DFT results

HISS gives LaPt3 (space group Pm-3m) (on the lattice of LaSn3) a density of states within about 0.2 eV of the Fermi energy of 0.309 states/eV per atom.
PBEsol+SOC predicts that Zr2FeZn (space group P4/mmm) has a density of states within about 0.2 eV of the Fermi energy of 0.690 states/eV per atom, a largest single-site spin moment (m_max) of 0.838 μB and a largest absolute orbital contribution to an atom's magnetic moment of 0.023 μB.
TPSS gives Hf4AgZn (space group P4/mmm) a density of states within about 0.2 eV of the Fermi energy of 0.625 states/eV per atom.
HSE predicts that Sr2Cr3As2O2 (space group I-4m2) (P = 8 GPa) has a density of states within about 0.2 eV of the Fermi energy of 0.184 states/eV per atom, a spin polarization P close to the Fermi level of 4.35 % and a largest single-site spin moment (m_max) of 3.594 μB. Experiment gives Sr2Cr3As2O2 (I4/mmm) at ambient pressure an ordered moment of 2.68 μB (for Cr, neutron powder diffraction).